r²SCAN+rVV10 gives C12H12DyNaO12 in C2221, orthorhombic a volume per atom of 10 A^3/atom.
r²SCAN+rVV10 predicts that Ba4RhI4 in C2/m has a volume per atom of 44 A^3/atom.
r²SCAN predicts that Th6BSe3S2 in C2/m, monoclinic has a volume per atom of 25 A^3/atom.
r²SCAN predicts that BeSrPF in P4/nmm, tetragonal has a volume per atom of 16 A^3/atom.
r²SCAN gives Pd2Zn in I4/mmm a volume per atom of 14 A^3/atom.
r²SCAN gives KYbN4H8 in C2/c, monoclinic a volume per atom of 11 A^3/atom.
Measurements on PbS (Fm-3m) find a volume of 25.98 Å³/atom (200 K, diffraction). r²SCAN+rVV10 gives PbS in P63mc, hexagonal a volume per atom of 27 A^3/atom.
r²SCAN+U gives PuLa2Rb2O6 in C2/m, monoclinic a volume per atom of 21 A^3/atom.
r²SCAN predicts that Ni3Y3Sb4 in I-43d, cubic has a volume per atom of 21 A^3/atom.
r²SCAN+rVV10 predicts that Ag3K2CsSb2 in R-3m, rhombohedral has a volume per atom of 32 A^3/atom.
r²SCAN predicts that SnAl2Ba3Ge in Imm2, orthorhombic has a volume per atom of 34 A^3/atom.
r²SCAN+rVV10 predicts that C15H10BBrF2N2 in P-1, triclinic has a volume per atom of 10 A^3/atom.
r²SCAN predicts that Ti4NbFe5 in P4/mmm has a volume per atom of 13 A^3/atom.
r²SCAN+U predicts that VTiCa2O6 in P21/m, monoclinic has a volume per atom of 11 A^3/atom.
Experiment gives MnAsO4 (P21/c) a volume of 11.89 Å³/atom (293 K, diffraction). r²SCAN+U predicts that MnAsO4 in Cc has a volume per atom of 11 A^3/atom.
r²SCAN+rVV10 gives V2CTe2 in R-3m, rhombohedral a volume per atom of 18 A^3/atom.